PBE+D3(BJ) gives tetragonal HgZnI₄ (P4̄m2) a mass density of 5.649 g cm⁻³, a mean nearest-neighbour (NN) spacing of 2.741 Å, an a of 4.256 Å, a c-axis length of 12.55 Å and an avg. NN distance at the Zn site (4 neighbors) of 2.650 Å.
DFT-PBE gives monoclinic AlGaP₂ (Cm) (+2% biaxial strain parallel to (010)) an average volume per atom of 21.5 Å3/atom.
As measured, BrF3 (Cmc21) has a = 5.315, b = 7.305, c = 6.624 Å (diffraction, on the paper's own axes). PBE+D3(BJ) gives BrF3 (Cmc21) (+0.5% biaxial strain in the (001) plane) (remark: doubtful) an a of 5.702 Å and a b-axis lattice constant of 7.968 Å.
DFT-PBE gives tetragonal CuKH₃ (I4/mcm) ((001) biaxial strain, ε∥ = +3%, ε⊥ = 0) a mean nearest-neighbour (NN) spacing of 1.860 Å, a minimum first-shell coordination distance d_min of H of 1.571 Å and a longest H–neighbour distance in the first coordination sphere of 1.756 Å.